First-principles data

Li7N2F (space group R-3m, rhombohedral) by r2SCAN => calculated minimum direct band gap 1.28 eV
ZrOSe (space group P-3m1) by HSE06+D3 => volume per atom 18 Å3/atom
Li3TaSe4 (space group P-43m, cubic) by r2SCAN+rVV10 => E_f -1.1 eV atom⁻¹
RbLuTe2 (space group R-3m, rhombohedral) by r2SCAN => E_f -1.6 eV atom⁻¹
Li2FeO3 (space group Cc, monoclinic), double counting: following, kelvin: 600 by PBEsol+DMFT at 600 K => magnetic-ion character at the poorer band edge in DMFT, set to 0 if gapless or if a wide band determines the gap 42 %
Tl2PtBr4 (space group P4/mmm, tetragonal) by HSE06 => calculated minimum direct band gap 2.60 eV
Li5GaSe4 (space group P-42m, tetragonal) by HSEsol => calculated electronic band gap 3.0 eV; vs measured: Li5GaSe4 (monoclinic Li5GaS4-type, P21/m): band gap = 3.2 eV (powder, diffuse reflectance spectroscopy)
LiCuZr2S4 (space group P2/m, monoclinic) by r2SCAN => ρ 4.62 g/cc, formation energy ΔEcp relative to the most competing phases 108 meV per atom, cohesive energy 5.05 eV atom⁻¹, DOS at the Fermi level 0.33 per eV per atom
FeTiSbO6 (space group P42nm, tetragonal) by r2SCAN+U => E_f -2.2 eV atom⁻¹
K2TaBr6 (space group P21/c, monoclinic) by r2SCAN+rVV10 => E_f -1.5 eV atom⁻¹
Ir2Pt2B (space group R-3m, rhombohedral) by the learned potential PET-MAD, at its own relaxed structure and not DFT's => volume V after geometry optimisation with a machine-learned force field 13.30 Å3/atom, MLIP formation energy (MLIP-relaxed structures) -0.111 eV atom⁻¹, ML-potential decomposition energy (negative if stable, all structures relaxed with the same potential) 53 meV per atom
CuAlTe2 (space group I-42d) by the RPA on the volume (on PBEsol's orbitals) => RPA equilibrium volume 27.36 Å3/atom
LiOs (space group P-6m2, hexagonal) by r2SCAN => shear modulus G 62 GPa, Young's modulus E 165 GPa
Fr2NaLaCl6 (space group P-3m1) by r2SCAN0 => E_f -2.5 eV atom⁻¹
LiNi2In (space group Fm-3m, cubic) by r2SCAN => calculated electronic band gap 0.0 eV
CuGaTe2 (space group Pna21, orthorhombic) by r2SCAN+rVV10 => volume per atom 27 Å3/atom